Computed values

Q: What does HSE06 give for tetragonal Al5As4Bi in I-4, no. 82?
A: The volume is 24.4 Å³ per atom.

Task: estimate the LDA result for tetragonal Pt12AlSi3 in P4/mmm, no. 123.
Answer: volume 14.3 Å³ per atom

Q: What does r²SCAN+rVV10 give for Pb2In2S3Po2 in P-3m1 (+2.4% biaxial strain in the (0001) plane)?
A: The volume is 29.0 Å³ per atom.

Task: estimate the HSE06 result for Ta in Im-3m (-0.5% biaxial strain in the (111) plane).
Answer: volume 18.0 Å³ per atom
When unstrained Ta (Im-3m) is measured, the volume is 18.06 Å³/atom (diffraction).

Task: estimate the SevenNet-0 (machine-learned potential) result for monoclinic Hf2ZrWNi2Si6 in Cm, no. 8.
Answer: volume 15.9 Å³ per atom

Task: estimate the r2SCAN result for Ga3BP4 in I-42m (at 6 GPa).
Answer: volume 16.8 Å³ per atom

Task: estimate the GFN1-xTB (tight binding) result for Pb3CdSe4 in Amm2 (at 1 GPa).
Answer: volume 25.2 Å³ per atom

Q: What does PET-OMat-S (machine-learned potential) give for tetragonal NaCu2InTiSe4 in P-42m, no. 111?
A: The volume is 27.2 Å³ per atom.

Task: estimate the rev-vdW-DF2 result for trigonal InAl3N3Sb in P3m1, no. 156.
Answer: volume 15.1 Å³ per atom

Q: What does HSE06 give for tetragonal PbSnZnSe3 in I4mm, no. 107 (pressurized to 1 GPa)?
A: The volume is 25.6 Å³ per atom.

Task: estimate the PBEsol result for cubic TaCoAgAl in F-43m, no. 216.
Answer: volume 14.6 Å³ per atom

Task: estimate the PET-OMAD-S+D3(BJ) (machine-learned potential) result for 36H-silicon carbide in P3m1, no. 156.
Answer: volume 10.2 Å³ per atom
In the lab, SiC (P3m1) shows a volume of 10.33 Å³/atom (diffraction).